LiSH (Pmc21): theory against experiment

### Volume
| source | value | notes |
|---|---|---|
| PBE+D3(BJ) | 14.86 Å³/atom | calculated |
| SevenNet-0 (machine-learned potential) | 16.15 Å³/atom | calculated |
| MACE-MPA-0 (machine-learned potential) | 16.03 Å³/atom | calculated |
| PET-OMAD-S+D3(BJ) (machine-learned potential) | 14.18 Å³/atom | calculated |
| r2SCAN | 15.71 Å³/atom | calculated |
| PBE | 16.01 Å³/atom | calculated |
| PBEsol | 15.18 Å³/atom | calculated |
| r²SCAN+rVV10 | 15.39 Å³/atom | calculated |
| LDA | 14.48 Å³/atom | calculated |
| AM05 | 16.13 Å³/atom | calculated |
| WC | 15.3 Å³/atom | calculated |
| expt. | 15.81 Å³/atom | diffraction |